DFT results

At the GFN1-xTB (tight binding) level, hexagonal boron nitride (+1% [11-20] uniaxial strain) shows a volume of 9.4 Å³ per atom. When unstrained BN (P63/mmc) is measured, the volume is 9.04 Å³/atom (diffraction).
At the r2SCAN meta-GGA level, BaPt<sub>3</sub> (#166) (-1.5% [11-20] uniaxial strain) shows a volume of 24.4 Å³ per atom.